{"compound": "hexagonal NiCu15", "space_group": "P-6m2, no. 187", "method": "r²SCAN", "elastic shear modulus [GPa]": 54, "Young's modulus E [GPa]": 145}
{"compound": "orthorhombic PdS2", "space_group": "Pbca", "measured": "formation enthalpy -78 kJ/mol, or -0.27 eV per atom (give or take 0.044, at 298 K)", "method": "rev-vdW-DF2", "formation enthalpy [eV per atom]": -0.32}